Computed values

TASK gives trigonal LiScSe2 (P-3m1, trigonal) (cell parameters taken from LiScS2) a theoretical E_gap of 1.4 eV.
HSE06 predicts that Ti7Ir (Pm-3) has a theoretical E_gap of 0.0 eV.
r2SCAN predicts that tetragonal ZnSnO2 (I4mm, tetragonal) has a theoretical E_gap of 1.7 eV.
HISS+SOC gives trigonal Nb4W3Mo2 (P-3m1, trigonal) a theoretical E_gap of 0.0 eV.
HSE06 gives monoclinic AlBN2 (Pc, monoclinic) (+1.5% [001] uniaxial strain, lateral dimensions fixed) a theoretical E_gap of 3.8 eV.
RS-DDH gives tetragonal BaMgZrSe4 (P4/nbm, tetragonal) a theoretical E_gap of 3.8 eV.
HSE06 predicts that tetragonal SrCuZnGa2 (I-4m2, tetragonal) has a theoretical E_gap of 0.0 eV.
HSE06 predicts that orthorhombic InBiS3 (Pnma, orthorhombic) has a theoretical E_gap of 2.3 eV. Experiment gives InBiS3 (Pnma) a band gap of 1.3 eV (film, 500 nm, optical absorption).
HSE06 gives hexagonal Cu7Al (P-6m2, hexagonal) (cell parameters taken from Zn7Al) a theoretical E_gap of 0.0 eV.
HSE06 gives rhombohedral ZnGeS2 (R3m, rhombohedral) a theoretical E_gap of 1.8 eV.
PBEsol gives beta-cristobalite SiO2 (I-42d, tetragonal) a theoretical E_gap of 5.9 eV. When SiO2 (phase not stated) is measured, the band gap is 9.0 eV (indirect).
MS0 predicts that cubic Cs2SrMgBr6 (Fm-3m, cubic) has a theoretical E_gap of 5.1 eV.
HSE06 gives orthorhombic Ta5W (Cmmm, orthorhombic) a theoretical E_gap of 0.0 eV.
sX-LDA gives scheelite-type SrMoO4 ((001)-plane biaxial strain: +0.75%) a theoretical E_gap of 5.0 eV.
PBE0 predicts that cubic AlIn3P4 (P-43m, cubic) (-3% [111] uniaxial strain, lateral dimensions fixed) has a theoretical E_gap of 2.8 eV. In the lab, AlIn3P4 (alloy, P63mc) shows a band gap of 2.05 eV (nanostructure, 300 K, cathodoluminescence).
vdW-DF3-opt2 predicts that HgBiP (P3m1) has a theoretical E_gap of 0.0 eV.
PBEsol predicts that zincblende SiGe (+2.25% [110] uniaxial strain, lateral dimensions fixed) has a theoretical E_gap of 0.3 eV. Measurements on Si0.5Ge0.5 (alloy, amorphous) find an optical gap of 1.43 eV (film, hydrogenated a-Si,Ge:H, about 50 at.% Ge, magnetron sputtered, Tauc plot).
rSCAN gives CrB-type YGe (Cmcm) (+0.8% biaxial strain in the (001) plane) a theoretical E_gap of 0.0 eV. As measured, unstrained YGe (Cmcm) has a band gap of 0 eV (metallic, no gap).
HSE06 gives rocksalt MgSe (Fm-3m, cubic) ((110)-plane biaxial strain: +4.5%) a theoretical E_gap of 2.2 eV. Experiment gives unstrained MgSe (zinc blende, F-43m) a band gap of 4.05 eV (300 K).
r2SCAN predicts that orthorhombic ScCo2In (Cmmm, orthorhombic) has a theoretical E_gap of 0.0 eV.
RS-DDH gives tetragonal Ba3CaSe4 (P4/mmm, tetragonal) a theoretical E_gap of 3.2 eV.
HSE06 predicts that triclinic Mg3Zn3S2Te4 (P1, triclinic) has a theoretical E_gap of 2.2 eV.
DSH predicts that tetragonal Ga3BP4 (P-4m2, tetragonal) ((001) plane strained biaxially by +2.25%, remaining dimensions unchanged) has a theoretical E_gap of 1.6 eV.
HSE06 gives tetragonal AgCuZnTiSe4 (I-4, tetragonal) a theoretical E_gap of 1.6 eV.
LDA predicts that Pb5SnS2Te4 (Pm) (-2.4% biaxial strain in the (100) plane) has a theoretical E_gap of 0.2 eV.
HISS predicts that tetragonal CaRhSn (P4/nmm, tetragonal) has a theoretical E_gap of 0.0 eV.
HSE06 predicts that anatase TiO2 (I41/amd, tetragonal) has a theoretical E_gap of 3.6 eV. When it is measured, the band gap is 3.18 eV (anatase).
sX-LDA gives monoclinic Cd2I3Cl3 (C2, monoclinic) ((001) plane strained biaxially by +3%, remaining dimensions unchanged) a theoretical E_gap of 3.0 eV.
HISS gives orthorhombic Li5AgCu4 (Cmmm, orthorhombic) a theoretical E_gap of 0.0 eV.
HSE06 predicts that orthorhombic MnSiO3 (Pmma, orthorhombic) (remark: not the ground state) has a theoretical E_gap of 2.7 eV.
DD-r2SCANH predicts that Mg3BN3 (P4/mmm) (+2.4% uniaxial strain along [001], other dimensions held) has a theoretical E_gap of 2.1 eV.
LC-ωPBE gives trigonal Li3LaBi2 (P-3m1, trigonal) a theoretical E_gap of 3.9 eV.